Ga₃AlAsBi₃ [Pmm2, orthorhombic]; MACE-MPA-0 (machine-learned potential); mean atomic volume: 30 Å³ per atom
Mg₆SSe₂Te₃ [Pm, monoclinic]; LDA (remark: doubtful: it includes the strain energy of another functional's geometry); enthalpy of formation: -1.0 eV per atom
HfPo [Fm3̄m, cubic]; HISS+SOC; density of states within about 0.2 eV of the Fermi energy: 0.752 states/eV per atom
β-tungsten monoboride [Cmcm, orthorhombic], biaxial ε∥ = -1.2%, (001) plane; HSE06; mean atomic volume: 10 Å³ per atom; vs experiment: unstrained WB (I41/amd): volume = 10.27 Å³/atom (diffraction)
Fe2Pt3Ni7 [C2/m]; PBEsol; enthalpy of formation: -0.1 eV per atom
Au3AgIn3Sb2 [I-4m2], -1% biaxial strain in the (110) plane; HSE06; density of states within about 0.2 eV of the Fermi energy: 0.232 states/eV per atom; strain energy per atom: 0.850 meV per atom; average in-plane stress (tensile positive): -0.664 GPa
strontium zinc oxide (SrZnO₂) [R3̄m, rhombohedral], biaxial ε∥ = +1%, (101̄0) plane; r2SCAN; calculated band gap Eg: 2.7 eV; vs experiment: SrZnO2 (Pnma): band gap = 3.95 eV (nanostructure, optical absorption edge)
Sr2CaGa2As4 [C2/m], -2.4% biaxial strain in the (001) plane; r2SCAN; mean atomic volume: 24 Å³ per atom
Pb2ZnS3 [Immm]; PBEsol; mean atomic volume: 22 Å³ per atom
C₁₂H₁₀CuN₁₂ [P1̄, triclinic], biaxial ε∥ = +1.5%, (001) plane; HSE06+D3(BJ) (remark: doubtful); directionally averaged hole effective mass (harmonic mean): 4.686 m_e
GeBiSbSe₄, 2D form; GLLB-SC; conduction-band effective mass: 0.14 m_e
MnNi₂Al₄ [R3̄m, rhombohedral]; PBEsol; calculated band gap Eg: 0.0 eV
Fe₃AlInSi₃ [P1̄, triclinic], biaxial ε∥ = -1%, (001) plane; PBEsol; mean atomic volume: 13 Å³ per atom
BaSrAu2Si2 [P-6m2]; PBEsol; mean atomic volume: 25 Å³ per atom
YTeS [Cm, monoclinic]; SCAN+rVV10 (remark: doubtful: it includes the strain energy of another functional's geometry); enthalpy of formation: -1.6 eV per atom
Mg₃Zn₄S₅Se₂ [R3m, rhombohedral]; PBEsol; directionally averaged hole effective mass (harmonic mean): 0.643 m_e